| Formula | Symmetry | System | Theory | Remark | Result | experimental value |
|---|---|---|---|---|---|---|
| Ti₂W₂AlC₃ | P3m1, #156 | +1% uniaxial strain along [0001] | r2SCAN meta-GGA | - | cell length a 3.041 Å; length of lattice vector c 23.95 Å; ρ_calc 9.112 g/cm³; mean nearest-neighbour distance 2.215 Å; shortest C–X distance (X in the first shell) 2.073 Å; longest C–neighbour distance in the first coordination sphere 2.224 Å | - |
| titanium orthosilicate | I4̄, #82 | - | GGA-PBE | doubtful | harmonic mean of the directional hole effective masses 1.550 m0 | - |
| Pb₂CGe | P4̄m2, #115 | - | PET-OMAD-S (machine-learned potential) | - | C44 21.70 GPa | - |
| ordered PbHf₀.₅Ti₀.₅O₃ | P4mm, #99 | - | r2SCANh | - | calculated band gap E_g 3.6 eV | - |
| ordered Hg₀.₅Mg₀.₅Se | P3m1, #156 | - | GGA-PBEsol | - | formation energy per atom -0.7 eV per atom | - |
| ordered Cs₀.₅K₀.₅NiF₃ | P4/mmm, #123 | - | PBE+U | - | cell length a 5.882 Å; length of lattice vector c 4.130 Å | - |
| CrPtAs | P6̄2m, #189 | - | GGA-PBE | - | calculated band gap E_g 0.0 eV | - |
| ordered Ta₀.₅Nb₀.₅P | Pmm2, #25 | - | PET-OMat-S (machine-learned potential) | - | G_VRH 122.4 GPa; E_Hill 303.0 GPa; ν (Hill average) 0.237; longitudinal acoustic velocity (polycrystalline average) 6.401 km s⁻¹; S-wave velocity of the polycrystalline material 3.756 km s⁻¹; elastic-constant Debye temperature T_D 491.3 K | - |
| LaYIn₂O₆ | P3m1, #156 | - | mBJ | doubtful | harmonic mean of the directional hole effective masses 5.804 m0 | - |
| ordered Si₀.₅Ge₀.₅ | P3m1, #156 | - | GGA-PBEsol | - | cell length a 3.921 Å; length of lattice vector c 9.603 Å; ρ_calc 3.924 g/cm³; mean nearest-neighbour distance 2.385 Å | - |
| bismuth(III) telluride | - | atomically thin sheet | r2SCAN meta-GGA | - | ionization potential (IP) 5.7 eV | - |
| ordered GaP₀.₂As₀.₆Sb₀.₂ | R3m, #160 | - | SevenNet-l3i5 (machine-learned potential) | without LO-TO splitting | maximum zone-center phonon frequency (no LO-TO splitting) 320 cm-1 | - |
| samarium oxychloride | P4/nmm, #129 | - | GGA-PBEsol | - | V/N 17 Å3/atom | volume 17.76 Å³/atom (diffraction) |
| ZrGe3O8 | Pmmm | - | HSE06@PBE | - | calculated band gap E_g 3.0 eV | - |
| Co₂OTe | P2₁/m, #11 | - | LAK | - | total magnetic moment per atom 0.0 μ_B/atom | - |
| ordered Na₀.₅Li₀.₅Sn₂O₃ | P3̄m1, #164 | on the lattice of NaLiTi4O6 | GGA-PBEsol | - | calculated band gap E_g 0.0 eV | - |
| YAlN₂ | P3m1, #156 | - | GGA-PBEsol | - | harmonic mean of the directional hole effective masses 1.918 m0; G_VRH 42.49 GPa; E_Hill 115.6 GPa; C11 199.9 GPa; C12 92.66 GPa | - |
| Na₃BiSe₃ | P2₁3, #198 | at 1 GPa | PBE+D3(BJ) | - | calculated minimum direct band gap 1.903 eV | - |
| ordered W₀.₅Mo₀.₅N | P3̄m1, #164 | - | SevenNet-0 (machine-learned potential) | without LO-TO splitting | maximum zone-center phonon frequency (no LO-TO splitting) 716 cm-1 | - |
| NiO | R-3m | +1% biaxial strain in the (0001) plane | GGA-PBEsol | - | largest single-site spin moment (m_max) 1.322 μB; E_strained − E_unstrained 1.095 meV/atom; ⟨σ_∥⟩ (tension positive) 2.459 GPa | unstrained NiO (R-3m): ordered moment 1.94 μB (for Ni, 2 K, neutron powder diffraction) |
| ordered EuS₀.₅Te₀.₅ | P4/mmm, #123 | - | SevenNet-l3i5 (machine-learned potential) | - | G_VRH 24.25 GPa; E_Hill 59.62 GPa; C11 66.05 GPa; C12 31.84 GPa; C13 10.21 GPa; C33 93.56 GPa | - |
| CdMnTe₂ | I4̄2d, #122 | at 1.5 GPa | SCAN | - | calculated band gap E_g 0.7 eV | CdMnTe2 (alloy, F-43m) at ambient pressure: band gap 2.1 eV (293 K, optical absorption edge) |
| La₂YLuO₆ | P3m1, #156 | - | GGA-PBEsol | - | calculated band gap E_g 3.4 eV | - |
| MoCrSb₄ | P2/m, #10 | -1.5% biaxial strain in the (001) plane | GGA-PBEsol | - | cell length a 5.983 Å; b-axis length 3.172 Å; length of lattice vector c 6.972 Å; ρ_calc 7.970 g/cm³; mean nearest-neighbour distance 2.669 Å; shortest Cr–X distance (X in the first shell) 2.656 Å | - |